First-principles data

the Ti-Ru-Rh-Al compound TiRu2RhAl2 (space group P4mm) was studied in SG4, where its volume equals 13.5 Å³ per atom.
Within GGA-PBEsol, the Ca-In compound CaIn2 (space group P63/mmc) (biaxial ε_∥ = +4.5%, (11-20) plane) is found to have a volume of 27.8 Å³ per atom.
PbMgSe2 (space group P4/mmm) was studied in PET-OMat-S (machine-learned potential), where its volume equals 26.2 Å³ per atom.
Within PET-MAD-S 1.6 (machine-learned potential), ilmenite-type ZnSiO3 is found to have a volume of 8.9 Å³ per atom. As measured, ZnSiO3 (C2/c) has a volume of 11.05 Å³/atom (diffraction).
CO2 (space group Pbcn) was studied in PET-OMAD-S+D3(BJ) (machine-learned potential), where its volume equals 15.0 Å³ per atom. Experimentally, CO2 (Pa-3) has a volume of 14.82 Å³/atom (150 K, diffraction).
Within MACE-MPA-0 (machine-learned potential), Sr2ZnAsPO8 (space group R3m) is found to have a volume of 13.1 Å³ per atom.
Within PET-OMAD-S (machine-learned potential), the sodium bismuth titanium oxide NaBiTi2O6 (space group R3) is found to have a volume of 11.6 Å³ per atom.
Within MS1, PdCN2 (space group P63/mmc) is found to have a volume of 11.4 Å³ per atom.